DFT results

At the r²SCAN+rVV10 level, Cl1 F6 Na3 Sn2 (space group R-3c) shows a theoretical Eg of 3.53 eV. In experiments on it, the band gap is 3.88 eV (UV-vis-NIR diffuse reflectance). At the HSEsol level, Ca1 Fe1 O6 Si2 (space group C2/c) shows a bulk modulus B0 of 119 GPa. Experimentally, Ca1 Fe1 O6 Si2 (C2/c) has a bulk modulus of 120.4 GPa (Brillouin scattering). According to r²SCAN+D4, orthorhombic I (space group Cmce) has a P-wave velocity of 2.10 km s⁻¹, a transverse sound speed cT of 1.24 km s⁻¹ and a Debye temperature (ΘD) of 105 K. In experiments on I (Cmce), the Debye temperature is 105 K (calorimetric, fit at T near theta/2). According to LAK, Cs2 Hg3 I8 (space group Cm) has an enthalpy of formation of -0.72 eV per atom.